Simulation summary

Cd3Mg2S2Se3 [R3m] by r2SCAN meta-GGA -> CBM effective mass 0.17 mₑ
In2PBi [R3m] by DFT-LDA -> V/N 30.4 Å^3/atom
AlBP2 [P-4m2], -1.5% uniaxial strain along [110], other dimensions held by r2SCAN+D3(BJ) -> calculated minimum direct band gap 0.962 eV
MoCaO4 [P2/c] by HSE06 hybrid DFT -> calculated minimum direct band gap 4.542 eV; vs experiment: MoCaO4 (tetragonal scheelite, I41/a): band gap = 4.5 eV (single crystal, optical absorption)
HfInN2 [P4/mmm] by r2SCAN+SOC -> V/N 12.4 Å^3/atom
Pb4GeCSn2 [R3m] by rev-vdW-DF2 -> mean density of states in a window of roughly ±0.4 eV centred on EF 0.363 states/eV per atom, polycrystalline shear modulus in the Voigt-Reuss-Hill approximation 9.43 GPa, Hill Young's modulus EH 25.60 GPa, highest zone-center phonon frequency of the computed cell 571.2 cm⁻¹, polycrystalline Poisson's ratio ν (Hill average) 0.358, longitudinal wave velocity of the polycrystalline aggregate 2.444 km s⁻¹
Sn2Ni2ScLa [P-3m1] by MACE-MPA-0 (machine-learned potential) (remark: without LO-TO splitting) -> top zone-centre optical mode 217 cm⁻¹
In7P2As2Sb3 [R3m], -1.2% uniaxial strain along [0001] by r2SCAN meta-GGA -> ⟨ε⊥⟩ 0.289 %
Ge3S2Se [P4/mmm] by WC (remark: doubtful: it includes the strain energy of another functional's geometry) -> ΔHf -0.26 eV per atom
B2PAs [I-42d] by DD-r2SCANH -> calculated minimum direct band gap 2.102 eV
Nb4Ta3 [I4/mmm], +1.5% biaxial strain in the (110) plane, other dimensions held by DFT (PBEsol) -> lowest q = 0 optical phonon frequency ν_opt (minus sign if imaginary) 35.98 cm⁻¹
Ga2Al2In3P7 [Imm2] by PBE0 -> V/N 22.5 Å^3/atom
Ir3Fe [P4/mmm] by PBEsol+SOC -> mean density of states in a window of roughly ±0.4 eV centred on EF 1.093 states/eV per atom, maximum site-projected spin moment 2.244 Bohr magnetons, magnitude of the largest atomic orbital magnetic moment 0.104 Bohr magnetons
KRb3S2 [P-4m2] by HSEsol -> calculated energy gap 2.83 eV
Ru2ZrN [Cmmm] by MACE-MPA-0 (machine-learned potential) (remark: without LO-TO splitting) -> top zone-centre optical mode 393 cm⁻¹
In4P3As [P3m1] by rSCAN -> calculated energy gap 0.73 eV
3C-SiC, +1.5% biaxial strain in the (111) plane by MEAM (force field) -> V/N 10.6 Å^3/atom; vs experiment: unstrained SiC (F-43m): volume = 10.35 Å³/atom (diffraction)
Al6As5Sb [P-4m2] by DFT-LDA (remark: doubtful) -> hole effective mass (harmonic mean over directions) 0.237 mₑ
Ga2AgLiTe4 [I-4], +3.6% uniaxial strain along [110] by HSE06 hybrid DFT -> c lattice constant 11.73 Å, volumetric mass density 5.155 g/cm^3, mean NN distance 2.673 Å, shortest bond length from Li to its first coordination sphere 2.767 Å, maximum first-shell bond length around lithium 2.802 Å, ⟨ε⊥⟩ -1.092 %
MoWNb2 [P4/mmm] by DFT (PBEsol) -> mean density of states in a window of roughly ±0.4 eV centred on EF 0.674 states/eV per atom, highest zone-center phonon frequency of the computed cell 267.9 cm⁻¹
ZrTi2Pt3Si3 [P3m1], -1% biaxial strain in the (0001) plane by PET-OMat-S (machine-learned potential) -> V/N 17.6 Å^3/atom
Ti [Fddd] by DFT (PBEsol) -> lowest q = 0 optical phonon frequency ν_opt (minus sign if imaginary) 53.24 cm⁻¹
Ta3AsP2 [P-6m2] by r2SCAN meta-GGA -> unit-cell parameter a 3.345 Å, c lattice constant 10.09 Å, volumetric mass density 11.55 g/cm^3, mean NN distance 2.544 Å
Sr2ZnO3 [Pnma], +2% biaxial strain in the (100) plane by HSE06 hybrid DFT -> calculated energy gap 4.14 eV
SnZrHf [I4mm] by OFR2 -> ΔHf -0.40 eV per atom
Mo2STe3 [P-3m1] by rVV10 -> lowest q = 0 optical phonon frequency ν_opt (minus sign if imaginary) 14.24 cm⁻¹
Mg6LaZr [P4/mmm] by DFT-LDA -> V/N 22.7 Å^3/atom
delta-WN [P-6m2], +0.75% shear strain between [0001] and [1-100] by mBEEF -> calculated energy gap 0.00 eV
A15 AuV3 [Pm-3n], -1.6% biaxial strain in the (110) plane by r2SCAN meta-GGA -> mean density of states in a window of roughly ±0.2 eV centred on EF 1.592 states/eV per atom, energy relative to the unstrained structure 6.810 meV per atom, average in-plane stress (tensile positive) -4.965 GPa
Cd2MgS3 [P63mc] by r2SCAN meta-GGA -> calculated energy gap 2.15 eV
CdFeRhSc [F-43m] by r2SCAN meta-GGA -> total magnetic moment per atom 0.60 μ_B/atom
NiSr2Ge [R3m] by HSE06 hybrid DFT -> mean density of states in a window of roughly ±0.2 eV centred on EF 0.594 states/eV per atom, average Fermi velocity 3.616 10⁵ m/s